First-principles data

Formula	Space group	Case	Functional	Atomic volume [Å³/atom]	experiment
SrIn4AgPd2	Immm	-	HISS	22.4	-
zinc-blende aluminum monophosphide	F-43m	-1% uniaxial strain along [110]	PET-OMAD-S (machine-learned potential)	20.4	-
SrCaBi2O6	R3	-	N12	15.1	-
AlSb	P63/mmc	+2% biaxial strain in the (0001) plane	HSE06 hybrid DFT	23.5	unstrained AlSb (F-43m): volume 28.86 Å³/atom (diffraction)
Sc2ZnGa	Fm-3m	-	SOGGA	17.9	-
Ag7Al	Fm-3m	-	PET-OMat-S (machine-learned potential)	17.5	-
Na4RaP2	R-3m	-	N12-SX	25.5	-
Ag4Pb2S2Te3Se	P1	-	HISS	30.1	-
In3AlTe6	R3	-	HSE06 hybrid DFT	30.8	-
Ag5In	R32	-	PET-MAD-S 1.6 (machine-learned potential)	18.1	-
CaCdZn3Se5	Imm2	-	DFT (PBEsol)	25.6	-
ScGa2AlN4	Cmmm	-	HSE06 hybrid DFT	9.6	-
SiHF3	Cmc21	at 1.5 GPa	SevenNet-0+D3(BJ) (machine-learned potential)	13.3	-
MgCd2ZnTe4	Pmm2	-	PET-MAD-S 1.6 (machine-learned potential)	33.0	-
Cs2PtI2Br2	Pmm2	-	DFT (PBEsol)	44.4	-
Cu2CdSiS2Se2	Fmm2	-	SevenNet-l3i5 (machine-learned potential)	21.3	-